DFT results

r²SCAN, corrected for spin-orbit coupling predicts that cubic Nb₃Sn has an energy of formation of -0.23 eV/atom. As measured, NbSn0.3333 (alloy, Pm-3n) has a formation enthalpy of -21.59 kJ/mol (298 K, Knudsen effusion mass spectrometry at high temperature).

revPBE+D3 predicts that PbFCl-type BiOBr has an energy of formation of -1.17 eV/atom. In the lab, BiOBr (P4/nmm) shows a formation enthalpy of -297 kJ/mol.

PBE predicts that Fe2(SeO3)3 (P63/m) has an energy of formation of -0.91 eV/atom. In the lab, Fe2(SeO3)3 (phase not stated) shows a formation enthalpy of -1706.2 kJ/mol (298 K).

MS2 predicts that Pb3BiV3O12 (Cc) has an energy of formation of -1.94 eV/atom.

r²SCAN+D4 gives SbAs (R3m) an energy of formation of -0.01 eV/atom.

PBE+D3 predicts that gaspéite (NiCO₃) (remark: D3 may have made this false) has an energy of formation of -1.14 eV/atom. In experiments on it, the formation enthalpy is -685.5 kJ/mol (298 K).

r2SCAN gives Tl-2212 (Tl₂Ba₂CaCu₂O₈) an energy of formation of -1.71 eV/atom.

vdW-DF-cx gives Ce₇Ni₃ (P6₃mc) (remark: it relaxed far from the starting structure) an energy of formation of -0.12 eV/atom.

rev-vdW-DF2 gives Td-WTe₂ an energy of formation of -0.07 eV/atom. Experiment gives it a formation enthalpy of -38 kJ/mol (single crystal, 298.15 K, fluorine combustion calorimetry).

optB86b-vdW gives CoP3 (Im-3) an energy of formation of -0.55 eV/atom. In experiments on it, the formation enthalpy is -204.7 kJ/mol (298 K, relative to white phosphorus).

PBE+D3 predicts that CsTbCdSe3 (Cmcm) has an energy of formation of -1.37 eV/atom.

PBE predicts that B19 TiPt has an energy of formation of -0.93 eV/atom.

HSE06 gives γ-InSe (R3m) an energy of formation of -0.65 eV/atom. In experiments on it, the formation enthalpy is -0.6115 eV/atom (rhombohedral, 298 K).

optB88-vdW gives cubic ZrO₂ (Fm-3m) an energy of formation of -3.69 eV/atom. Measurements on ZrO2 (phase not stated) find a formation enthalpy of -1100 kJ/mol (298 K).

BLYP gives Mg₃Al₂Si₃O₁₂ garnet an energy of formation of -2.95 eV/atom. Experiment gives it a formation enthalpy of -6286.5 kJ/mol (pyrope, 298.15 K).

PBE+D3 gives Pb5Ge3O11 (P3) an energy of formation of -1.45 eV/atom.